Simulation summary

Sn3Pd2Ni2 [Amm2, no. 38], lattice parameters set to Ni2Cu2Sn3 values | DFT-PBEsol | Debye temperature derived from elastic moduli 240.7 K
Sc2SnSe4 [R-3m, no. 166] | hybrid DFT (HSE06) (remark: doubtful: it includes the strain energy of another functional's geometry) | formation energy -1.4 eV/atom
Ti8C2N3 [C2/m, no. 12], -0.75% equibiaxial strain in (001) | GFN1-xTB (tight binding) | elastic strain energy 1.114 meV atom⁻¹ | avg. in-plane stress (+ = tension) -2.626 GPa
AlCr2YO6 [R3, no. 146], R3 configuration, 50% heteroatomic pairs | hybrid DFT (HSE06) (remark: not the ground state) | net magnetic moment μ 0.6 μB per atom
strontium zirconium selenide [Pnma, no. 62], under uniaxial strain of -0.5% in the [001] direction | hybrid DFT (HSE06) | calculated E_gap 0.9 eV
MoRe3S4Te4 [R3m, no. 160] | MACE-MPA-0 (machine-learned potential) (remark: without LO-TO splitting) | highest-frequency Γ mode without LO–TO splitting 398 1/cm
MoSe2 [P21/m], -2.4% biaxial strain in the (001) plane | HSE06+D3(BJ) | calculated E_gap 0.0 eV [lab value: MoSe2 (P63/mmc): band gap = 1.1 eV (n-type)]
C6H9N3S2 [P21, no. 4], -1.2% equibiaxial strain in (001) | r2SCAN+D3(BJ)-ATM | electron band mass 2.65 m0
C7H8S [P21, no. 4], under 2 GPa pressure | SCC-DFTB+LJ (tight binding) (remark: doubtful) | electron band mass 6.12 m0
copper titanate [P-1, no. 2] | LDA+U | maximum local spin moment 0.614 μB
V2Se3 [C2/m, no. 12] | r2SCAN+D3(BJ) | formation energy -0.8 eV/atom
wurtzite HgS [P63mc] | optB86b-vdW | atomic volume 26 Å^3/atom [lab value: HgS (F-43m): volume = 25.05 Å³/atom (diffraction)]
YScTe4 [C2/m] | mBEEF (remark: doubtful: it includes the strain energy of another functional's geometry) | formation energy -1.2 eV/atom
2H-tantalum disulfide | r2SCAN+D3(BJ) (remark: doubtful: a label or description may not fit the structure that was computed) | D_calc 6.935 g cm⁻³ | length of lattice vector c 12.28 Å [lab value: density = 6.86 g/cm³ (hexagonal), a = 3.315, c = 12.06 Å (powder XRD)]
Sb4SeTe5 [Imm2], at 3 GPa | hybrid DFT (HSE06) | calculated E_gap 0.0 eV
C18H12N4 [P-1, no. 2] | RS-DDH | calculated lowest direct bandgap 2.996 eV
InTeF [P-1, no. 2] | PET-MAD-S 1.6+D3(BJ) (machine-learned potential) (remark: without LO-TO splitting) | highest-frequency Γ mode without LO–TO splitting 416 1/cm
Ru9Ir [P-6m2] | TPSS | DOS within ~0.2 eV of E_F 0.823 states/eV per atom
Xe [Im-3m] | rSCAN (remark: doubtful) | reciprocal of the direction-averaged inverse hole effective mass 2.069 m0
Cs2GeClBr3 [Immm, no. 71] | DFT-PBEsol | reciprocal of the direction-averaged inverse hole effective mass 0.171 m0 | modulus of rigidity (Hill average) 7.71 GPa | Young's modulus E in the Hill approximation 20.31 GPa | Poisson's ratio (Voigt–Reuss–Hill average) 0.317 | polycrystalline longitudinal elastic wave velocity v_l 2.672 km/s
Mn2GeCl6 [C2/m], spins up-up-down-down | CAM-B3LYP | maximum local spin moment 4.528 μB
Cs2LiAlH6 [Fm-3m], on the lattice of Rb2LiAlH6 | hybrid DFT (HSE06) | calculated lowest direct bandgap 4.136 eV | reciprocal of the direction-averaged inverse hole effective mass 0.711 m0 | median optical excitation energy 8.537 eV
ordered Ga0.5Al0.5As [C2/m, no. 12], lattice parameters set to GaAlP2 values | PBEsol+D3 (remark: doubtful: the gap is so narrow that the bands may be crossed or inverted) | calculated E_gap 0.0 eV
Ti3Sb [Pm-3n, no. 223], -2.4% equibiaxial strain in (001) | revTPSS | DOS within ~0.2 eV of E_F 1.620 states/eV per atom
CuIr6Fe [P4/mmm, no. 123] | DFT (LDA) (remark: doubtful) | atomic volume 13 Å^3/atom
Pb8SSe7 [P-6m2] | hybrid DFT (HSE06) | electron band mass 0.24 m0
TiNb3S4Se4 [P3m1], at 3 GPa | r2SCAN+D3(BJ) (remark: doubtful) | DOS within ~0.4 eV of E_F 0.361 states/eV per atom | maximum local spin moment 0.521 μB
MoTi3C4 [I4/mmm, no. 139] | DFT-PBEsol | DOS within ~0.2 eV of E_F 0.295 states/eV per atom | modulus of rigidity (Hill average) 218.8 GPa | Young's modulus E in the Hill approximation 526.9 GPa | stiffness matrix element C11 650.5 GPa | stiffness matrix element C12 128.2 GPa | stiffness matrix element C13 120.0 GPa
PdLaSi2 [Cmcm, no. 63], +2.25% biaxial strain in (001), no Poisson relaxation | HISS+SOC | calculated E_gap 0.0 eV
AuLiRb2H6 [I4/mmm, no. 139], under uniaxial strain of +0.5% in the [100] direction | RS-DDH | calculated E_gap 4.4 eV
KCu3S2 [R-3m] | DFT (r2SCAN) | calculated lowest direct bandgap 0.314 eV [lab value: KCu3S2 (C2/m): band gap = 1.46 eV (powder, UV-vis absorption)]
Ga4FeMn3Co8 [Pm-3m, no. 221] | DFT (LDA) (remark: doubtful: it includes the strain energy of another functional's geometry) | formation energy -0.2 eV/atom